Measurements on unstrained Mn2V2O7 (C2/m) find a volume of 12.85 Å³/atom (diffraction). Calculations on beta-Mn2V2O7 (C2/m) (+1.2% uniaxial strain along [010]) with MACE-MPA-0 (machine-learned potential) yield a volume of 13.5 Å³/atom.
Calculations on Ga₆PAs₃Sb₂ (P3m1) with PBE yield a volume of 20.9 Å³/atom.
Calculations on NbMo₃ (R3̄m) with PBE yield a volume of 16.4 Å³/atom.
Calculations on Pr₂Fe₃B₄C₂ (C2/c) with PBE yield a volume of 10.9 Å³/atom.
Calculations on WMo₃S₆Se₂ (Cm) (at p = 6 GPa) with PBE+D3(BJ) yield a volume of 16.5 Å³/atom.
Calculations on Pb₂STe (P4/mmm) with r2SCAN yield a volume of 31.1 Å³/atom.
With r2SCAN, we obtain for Ta₂Nb₄AsP₅ (Cm) (uniaxial strain ε = +1% along [010]) a volume of 16.2 Å³/atom.
With LDA, we obtain for BiAsSe₂Te (R3m) a volume of 26.2 Å³/atom.
With WC, we obtain for CrMo7N8 (P3m1) a volume of 9.8 Å³/atom.
With PBEsol, we obtain for LaYV₂O₈ (I4̄m2) a volume of 14.0 Å³/atom.
Calculations on IrCo₂Ni (Pmmm) with MACE-MPA-0 (machine-learned potential) (remark: not the ground state) yield a volume of 12.0 Å³/atom.
With PET-MAD-S 1.6 (machine-learned potential), we obtain for Ge₇Si (P3m1) a volume of 22.6 Å³/atom.
Calculations on In₂Ga₃YN₆ (P3m1) (biaxially strained by -0.75% in the (0001) plane) with PET-MAD-S 1.6+D3(BJ) (machine-learned potential) yield a volume of 13.6 Å³/atom.
With PBEsol, we obtain for Pt₄GeSi₃ (Pmn2₁) (biaxially strained by +3.6% in the (010) plane) a volume of 15.8 Å³/atom.
Calculations on LiLaCdP₂ (Pmmm) (at p = 10 GPa) with PBEsol yield a volume of 17.2 Å³/atom.
With MACE-MPA-0 (machine-learned potential), we obtain for Pd4Au3Ag (C2/m) a volume of 16.6 Å³/atom.
In the lab, Rb2GeS3 (C2/m) shows a volume of 30.40 Å³/atom (296 K, diffraction). Calculations on Rb₂GeS₃ (C2/m) with PET-OMat-S (machine-learned potential) yield a volume of 32.5 Å³/atom.
Calculations on CdMnTe₂ (Cm) (uniaxial strain ε = +0.75% along [010]) with PBEsol yield a volume of 31.5 Å³/atom.
With LAK, we obtain for Li₃BiTe₃ (R3c) a volume of 30.9 Å³/atom.
With SevenNet-0 (machine-learned potential), we obtain for Zn4GeSiO8 (I-4) a volume of 12.2 Å³/atom.
With PBEsol, we obtain for Sc₂Ti₂O₇ (C2/m) (biaxially strained by +0.75% in the (010) plane) a volume of 13.1 Å³/atom.
With PBE+U, we obtain for HfTiO4 (P-421m) a volume of 11.8 Å³/atom.
Calculations on ZrHfMo₄N₆ (P3̄m1) with PET-MAD-S 1.6 (machine-learned potential) yield a volume of 10.7 Å³/atom.
When Cu3SbS4 (I-42m) is measured, the volume is 19.55 Å³/atom (diffraction). Calculations on famatinite Cu₃SbS₄ (I4̄2m) with MACE-MPA-0 (machine-learned potential) yield a volume of 19.9 Å³/atom.
With PET-OMat-S (machine-learned potential), we obtain for BaTi2Sb2S (P4/mmm) (+1.6% uniaxial strain along [001]) a volume of 25.0 Å³/atom.
Calculations on MgCdCa₂O₄ (P3m1) with PET-OMat-S (machine-learned potential) yield a volume of 15.4 Å³/atom.
Calculations on TiBiSc₂O₆ (R3) with PBEsol yield a volume of 12.3 Å³/atom.
Calculations on SrGdCuO₄ (I4mm) with MACE-MPA-0 (machine-learned potential) yield a volume of 12.8 Å³/atom.
With PBE, we obtain for Al₄C₂Si (R3m) a volume of 14.1 Å³/atom.
Experiment gives unstrained AgCuS (Cmcm) a volume of 18.00 Å³/atom (diffraction). With PBE, we obtain for AgCuS (Cmcm) (biaxially strained by -2.4% in the (010) plane) a volume of 18.6 Å³/atom.
Calculations on BaCaNb₂O₆ (P4/mmm) (biaxially strained by +1.5% in the (110) plane) with PBEsol yield a volume of 13.3 Å³/atom.
With PBE, we obtain for InAl₂N₃ (Cm) a volume of 12.3 Å³/atom.